Simulation summary

- Ag3CuSe8Zn2Zr2 [C2]: MN15 (remark: doubtful: it includes the strain energy of another functional's geometry) energy of mixing ΔE_mix (reference states: Cu2ZnZrSe4 and Ag2ZnZrSe4, both in space group Fmm2) 0.162 meV atom⁻¹
- MgSe2Sr(10-10) slab [R-3m], 9.5 Å thick film: HISS (remark: doubtful: the cells may differ in a second way, such as a distortion that only some of them made, so their differences needn't come from the stated change) electron affinity (EA) 3.13 eV
- FeIn2Se4 [I-42m], (101) surface, 5.1 Å film: r²SCAN+rVV10 net magnetization 0.57 μ_B/atom
- AsInSeZn(11-20) slab [R3m], 4.2 Å thick film: r²SCAN+SOC IP 5.64 eV
- Al4GaN2P3 [I-4m2], point defect Pb(Al) (site 1 of 2), 1 out of 20: HSE06 hybrid DFT calculated highest occupied to lowest unoccupied eigenvalue gap 0.167 eV, M_tot per cell 1 μB, max. atomic spin moment m_s 0.171 μB
- IrSiTa [P2_1/m], point defect Zn(Si) (next to 5 Ir and 4 Ta), 1 out of 12: HSE06 hybrid DFT (remark: doubtful: it includes the strain energy of another functional's geometry) substitution energy 2.21 eV
- LaLuO2(11-20) slab [R-3m], 8.4 Å thick film: WC work function φ 2.10 eV
- BC3Hf4 [Pm-3m], neutral point defect V(Hf) (next to 2 B and 4 C), periodic cell with 32 atoms: DFT-LDA N(E) within ~0.4 eV of E_F 0.318 states/eV per atom
- GeSiTi10 [C2/m]: r2SCAN meta-GGA heat of formation -0.28 eV per atom
- Au5CaGaGe [Imm2]: HSE06 hybrid DFT calculated E_g 0.00 eV
- BrCoTe [C2/m], two-dimensional (2D) nanosheet, layer number N = 1: N12-SX electron affinity (EA) 3.78 eV
- C54 TiSi2 [Fddd], Rh substituting for Ti, 6.25% Rh: HSE06 hybrid DFT N(E) within ~0.4 eV of E_F 0.245 states/eV per atom
- Cs2LiSb [Cmcm]: HISS calculated minimum direct band gap 1.661 eV
- 2H-tungsten(IV) selenide [P6_3/mmc]: rev-vdW-DF2 direction-averaged hole mass m_h (harmonic mean) 0.895 m0 [measured: WSe2 (1H monolayer, P63/mmc): hole mass = 0.4 m_e (monolayer, doped, scanning SET compressibility)]
- CuHfP2 [P4/nmm]: SevenNet-l3i5 (machine-learned potential) atomic volume 14.8 Å³/atom
- Bi2In2S3Te3 [Pm]: HSE06+D3(BJ) (remark: doubtful) energy of mixing ΔE_mix (reference states: BiInS3 and BiInTe3, both in space group R3m) 44.02 meV atom⁻¹
- SrAg5In, (100) film, about 7 Å thick: DFT (PBEsol) N(E) within ~0.2 eV of E_F 0.363 states/eV per atom
- CdS7Zn6 [C2], neutral point defect V(S) (site 1 of 4), periodic cell with 28 atoms: r2SCAN meta-GGA average nearest-neighbor outward relaxation at the defect site -0.219 Å, maximum host-atom displacement 0.895 Å
- Ag2Pd3Pt, film, in (001) orientation,, ~8 Å thick, indexed on the ordered crystal's axes, outermost Ag replaced by Au: MS-B86bl N(E) within ~0.2 eV of E_F 1.206 states/eV per atom
- CsS2Tb [R-3m]: HSE06 hybrid DFT max. atomic spin moment m_s 5.900 μB
- AlLiMoOs [F-43m]: r2SCAN meta-GGA length of lattice vector a 6.039 Å, crystal density 9.653 g/cm³, average nearest-neighbour interatomic distance 2.615 Å, minimum atomic pair distance r_min 2.615 Å
- LiNaPo [P4/nmm], point defect P(Po), 1 out of 8: PET-MAD-S 1.6 (machine-learned potential) substitution energy 1.82 eV
- Ni2Se3 [R-3c], neutral point defect Se(i), periodic cell with 30 atoms: HSE06 hybrid DFT N(E) within ~0.4 eV of E_F 0.467 states/eV per atom
- AsFe5 [Cmmm]: r2SCAN meta-GGA (remark: doubtful: it relaxed to a cell whose proportions differ from the given one's by over 8%; without LO-TO splitting) maximum zone-center phonon frequency (no LO-TO splitting) 290 cm-1
- BaCl4Pd(010) slab [Pbcn], 6.2 Å thick film: HISS calculated E_g 3.96 eV
- Au3V(100) slab [P4/nmm], 9.3 Å thick film: DFT (PBEsol) N(E) within ~0.2 eV of E_F 0.524 states/eV per atom
- Cd5HgS6 [P2]: DD-RSH-CAM calculated widest gap in the density of states around E_F 2.072 eV, calculated highest occupied to lowest unoccupied eigenvalue gap 2.072 eV
- NpPt(010) slab [Cmcm], 10.3 Å thick film: rMS-RPBEl work function φ 2.78 eV
- AgCu2Sb2Sr(10-10) slab [P-3m1], 7.6 Å thick film: r²SCAN+SOC work function φ 4.68 eV
- Al2C2V3W(11-20) slab [P3m1], 5.8 Å thick film: r2SCAN meta-GGA average nearest-neighbour interatomic distance 2.133 Å, separation of the film's two opposite outermost atomic planes 4.639 Å, minimum atomic pair distance r_min 1.924 Å
- Ca2Ga3Pd4Sb [P-4m2]: AM05 N(E) within ~0.4 eV of E_F 0.456 states/eV per atom
- MgScAu2 [Fm-3m]: DFT (PBEsol) heat of formation -0.76 eV per atom